hexagonal STO (SrTiO3) in P63/mmc, ε_[1-100] = -1%, uniaxial | MACE-MPA-0+D3(BJ) (machine-learned potential) | strain energy 0.196 meV per atom | applied uniaxial stress (σ > 0 for tension) -1.405 GPa
monoclinic PdRuCo4Pt2 in P2/m | PBEsol | net magnetic moment μ 1.02 μB/atom
cubic Y3ScCu4 in Im-3m, ε_biax = +1.5% in the (001) plane | LDA | density of states N(E) averaged over approximately EF ± 0.2 eV 0.628 states/eV per atom | strain energy 3.294 meV per atom | mean in-plane stress σ∥ (positive = tensile) 1.997 GPa
rhombohedral Zn5Ge in R32, lattice fixed to that of Zn5Sb | PBE | density of states N(E) averaged over approximately EF ± 0.2 eV 0.295 states/eV per atom
cubic CoNi5O8 in F-43m | PBE+U | enthalpy of formation -1.12 eV per atom
galena (lead(II) sulfide) in Fm-3m, starting from the halite prototype | GW (G0W0@PBE) | calculated Eg 0.59 eV; vs experiment: band gap 0.42 eV (NaCl type)
Cd5HgS6 in P3m1 | PBEsol | wavenumber of the lowest-lying optical phonon at the Brillouin zone centre (negative if imaginary) 21.90 1/cm
MnB4 in Immm, spins ferromagnetic | r2SCAN | density of states N(E) averaged over approximately EF ± 0.4 eV 0.103 states/eV per atom | DOS spin polarization near EF -17.60 % | largest on-site spin moment 0.703 μB
willemite-II silicon nitride | PW91 | atomic volume 9.7 A^3/atom; vs experiment: Si3N4 (P63/m): volume 10.39 Å³/atom (200 K, diffraction)
RuNi2AgAl4 in P4/mmm | revTPSS (remark: doubtful: it includes the strain energy of another functional's geometry) | enthalpy of formation -0.47 eV per atom
K4CuCrS4 in I222 | PW91 (remark: doubtful: it includes the strain energy of another functional's geometry) | enthalpy of formation -0.90 eV per atom
GeSi2N4 in Cc | GFN1-xTB (tight binding) (remark: doubtful) | reciprocal of the direction-averaged inverse hole effective mass 2.763 m_0